First-principles data

formula  space group  system  functional  remark  result  experiment
TiNi4Ga  C2/m  -  BEEF-vdW  doubtful: the average over energy may be far from the value at the Fermi level itself, and can even change the other way  electronic density of states near the Fermi level (within about 0.4 eV) 0.739 states/eV per atom  -
Nb3Al3Si2C4  P-3m1, trigonal  -  DFT-r2SCAN  -  cell volume per atom 12.4 Å^3/atom  -
RuAsSe  P21/c, monoclinic  -  PBE0  -  computed band gap Eg 1.88 eV  -
Mg4BeCdTe6  Cm, monoclinic  -  DFT-HSE06  -  computed band gap Eg 2.99 eV  -
V3Mn  Cmmm, orthorhombic  -  DFT (LDA)  -  electronic density of states near the Fermi level (within about 0.2 eV) 0.969 states/eV per atom; average Fermi velocity 3.716 10⁵ m/s  -
InAl2P3  Immm, orthorhombic  -  HSE03  -  cell volume per atom 17.6 Å^3/atom  -
Na2CdSTe  P3m1, trigonal  +2.25% shear strain between [1-100] and [0001]  DFT-HSE06  without LO-TO splitting  highest phonon wavenumber at q = 0 (without LO–TO splitting) 249 1/cm  -
ScAgSe2  P3m1, trigonal  -  DFT-PBEsol  without LO-TO splitting  highest phonon wavenumber at q = 0 (without LO–TO splitting) 259 1/cm  -
LuCuAl  P63/mmc, hexagonal  -  DFT-r2SCAN  -  volumetric mass density 8.016 g/cc; average nearest-neighbor distance ⟨dNN⟩ 2.679 Å; lattice constant a 4.345 Å; c lattice constant 6.728 Å; ⟨dNN⟩ (Al site, 10-fold coordination) 2.901 Å  -
tetragonal PtS  -  -  DFT-PBEsol  -  cell volume per atom 18.3 Å^3/atom  volume 18.36 Å³/atom (diffraction)
ScAg3As2O8  C2/m, monoclinic  -  DFT-HSE06  doubtful: two programs disagree under PBEsol  computed band gap Eg 2.73 eV  -
Si2CGe  P-4m2, tetragonal  -  GFN1-xTB (tight binding)  -  lowest optical phonon frequency at Γ (imaginary shown as negative) 84.54 1/cm  -
MgC2  P42/mnm  +1.6% biaxial strain in the (110) plane  MACE-MPA-0 (machine-learned potential)  -  strain energy Es 4.270 meV/atom; average in-plane stress (tensile positive) 3.152 GPa  -
SnGeSi  P-3m1, trigonal  +5.4% shear strain between [11-20] and [1-100]  DFT-PBEsol  -  electronic density of states near the Fermi level (within about 0.2 eV) 0.081 states/eV per atom; strain energy Es 8.679 meV/atom; shear stress τ 1.976 GPa  -
HfZrSe2Te2  P-3m1, trigonal  -  HSE06+D3(BJ)  -  lowest optical phonon frequency at Γ (imaginary shown as negative) 30.05 1/cm  -
NaSrCaInBr6  R3, rhombohedral  -  MACE-MPA-0 (machine-learned potential)  -  formation energy from the elements -1.84 eV/atom  -
CdC2N2Se2  C2/c, monoclinic  -  DFT-r2SCAN  -  ⟨dNN⟩ (Cd site, 4-fold coordination) 2.495 Å  -
CsHf2N3  P-3m1, trigonal  -  PET-OMAD-S (machine-learned potential)  -  cell volume per atom 14.8 Å^3/atom  -
Cs2MgH4  I4/mmm, tetragonal  -0.8% uniaxial strain along [100]  DFT-PBEsol  -  strain energy Es 0.136 meV/atom; uniaxial normal stress (compression negative) -0.279 GPa  -
Sn3AuN  Pm-3m, cubic  -  MACE-MPA-0 (machine-learned potential)  -  lowest optical phonon frequency at Γ (imaginary shown as negative) -243.5 1/cm  -
Cd6ZnTe7  R3m, rhombohedral  -  DFT-r2SCAN  -  cell volume per atom 34.3 Å^3/atom  -
chalcopyrite AgAlS2  -  +1.2% biaxial strain in the (001) plane  DFT-r2SCAN  -  cell volume per atom 21.3 Å^3/atom  unstrained AgAlS2 (I-42d): volume 20.80 Å³/atom (diffraction)
LaCo  R-3m, rhombohedral  -  MS-PBEl  -  formation energy from the elements -0.05 eV/atom  -
CoBi2O6  P-31m, trigonal  +0.8% uniaxial strain along [0001]  DFT-PBEsol  doubtful: the cells may be in different spin or electronic states, so their differences needn't come from the stated change; without LO-TO splitting  highest phonon wavenumber at q = 0 (without LO–TO splitting) 479 1/cm  -
laitakarite (Bi4Se2S)  -  at 1.5 GPa  rVV10  -  cell volume per atom 29.9 Å^3/atom  -
Sc3ZnGa2  P4/mmm, tetragonal  -  DFT-PBEsol  -  bulk elastic modulus 85 GPa  -
AgSbO2  Pnma  -  DFT-PBEsol  -  polycrystalline transverse sound velocity 1.276 km s⁻¹; Debye temperature derived from elastic moduli 166.7 K  -
Sc2GaAl2N5  I-4m2, tetragonal  -  DFT-PBEsol  -  bulk elastic modulus 172 GPa  -
MnCr2S4  P-1, triclinic  -  HSEsol  doubtful  harmonic mean of the directional hole effective masses 0.793 m₀; largest local magnetic moment (spin contribution) 4.443 Bohr magnetons  MnCr2S4 (Fd-3m): ordered moment 4.7 μB (for Mn, at 4.2 K, by neutron diffraction)
BaPtSO6  P312, trigonal  -  r²SCAN+D3(BJ)  -  εs 10.2  -
NaAlS2  R-3m, rhombohedral  on the lattice of AgAlS2  DFT-HSE06  -  computed Eg (direct) 2.726 eV  -
PdCu2Ga  P4/mmm, tetragonal  -  MACE-MPA-0 (machine-learned potential)  -  bulk elastic modulus 139 GPa  -